Simulation summary

[r2SCAN] ZnSeO3 (Pnma): electron density of states mass = 1.6 m_e, effective density of conduction states at 300 K = 5e+19 per cm³, distance to the next conduction band = 0.00 eV, hole mass = 2.7 m_e, hole density of states mass = 4.2 m_e, effective density of valence states at 300 K = 2.1e+20 per cm³
[r2SCAN+rVV10] C10H15NO (P21, no. 4): bulk over shear modulus = 2.01, longitudinal sound speed = 4.06 km/s, transverse sound speed = 2.22 km/s, mean sound speed = 2.48 km/s, Debye temperature = 369 K, minimum lattice thermal conductivity = 1.2 W/(m K)
[r2SCAN shifted to the HSE06 gap] arsenopyrite FeAsS: refractive index at 589 nm (along b) = 4.68, refractive index at 589 nm (at 3° from c) = 5.26, refractive index at 589 nm (nearly perpendicular to the bc plane) = 5.39
[r2SCAN] ordered Hf0.5Ti0.5O2 (P1, no. 1): bulk modulus = 188 GPa; vs lab value: Hf0.5Ti0.5O2 (columbite-type (alpha-PbO2), disordered cations, Pbcn): bulk modulus 147 GPa (ceramic, 300 K, high-pressure x-ray diffraction)
[r2SCAN] In5KS8 (C2/m, no. 12): distance to the next valence band = 0.05 eV
[HSE06] PuCe2Tl3S6 (C2/m, no. 12): calculated band gap = 2.5 eV
[r2SCAN] Sc2Pd6Ga (R-3m): states at the Fermi level = 0.31 per eV per atom
[r2SCAN] Pt2Pd5Fe5 (C2/m, no. 12): calculated band gap with spin-orbit coupling = 0.00 eV
[r2SCAN] InAu8Si2 (C2/m, no. 12): volume = 18 Å³/atom
[r2SCAN] TaVRhIr (I-4m2): unscreened plasma energy of free electrons = 4.42 eV, lowest plasmon = 9.69 eV, sunlight absorbed by an opaque piece = 40 %, daylight through a 10 nm film = 15 %, mean interband ε2 from 800 to 2500 nm = 37
[r2SCAN] CuGe13Si17P (Pm, no. 6): nearest neighbours (Si–P) = 2.27 Å, nearest neighbours (Cu–P) = 2.28 Å, nearest neighbours (Cu–Si) = 2.32 Å, nearest neighbours (Si–Si) = 2.34 Å, nearest neighbours (Ge–Si) = 2.38 Å
[HSE06] Li4TaVO6 (C2): sizes of the largest moments within atomic spheres (V) = 1.50 μB